1. Nb2TiVS8 (space group Cm), +1% biaxial strain in the (001) plane: GGA-PBEsol lattice parameter a 14.44 angstrom, length of lattice vector b 4.847 angstrom, unit-cell parameter c 7.594 angstrom, mass density 3.571 g/cm3, mean NN distance 2.316 angstrom, shortest center-to-vertex distance in the Ti coordination polyhedron 2.252 angstrom
2. GaTaCGe (space group P3m1, trigonal), +1% (0001) biaxial strain: GGA-PBE lattice parameter a 3.382 angstrom, unit-cell parameter c 14.31 angstrom, mass density 7.856 g/cm3, mean NN distance 2.223 angstrom, shortest center-to-vertex distance in the Ga coordination polyhedron 2.011 angstrom, d_max from Ga to its first coordination shell 2.639 angstrom
3. mohite (dicopper tin trisulfide), -1.2% (001) biaxial strain: r²SCAN lattice parameter a 6.561 angstrom, length of lattice vector b 11.36 angstrom, unit-cell parameter c 6.709 angstrom, mass density 4.811 g/cm3, mean NN distance 2.302 angstrom, shortest center-to-vertex distance in the Cu coordination polyhedron 2.277 angstrom; vs experiment: Cu2SnS3 (Cc): a = 6.65, b = 11.53, c = 6.66 Å (powder, on the paper's own axes); unstrained Cu2SnS3 (monoclinic, Cc): density = 4.708 g/cm³ (single crystal, X-ray density)
4. Mg2AuIn (space group Pmm2, orthorhombic), +1% (010) biaxial strain: GGA-PBE lattice parameter a 3.496 angstrom, length of lattice vector b 4.479 angstrom, unit-cell parameter c 5.466 angstrom, mass density 6.992 g/cm3, mean NN distance 2.915 angstrom, shortest center-to-vertex distance in the In coordination polyhedron 2.991 angstrom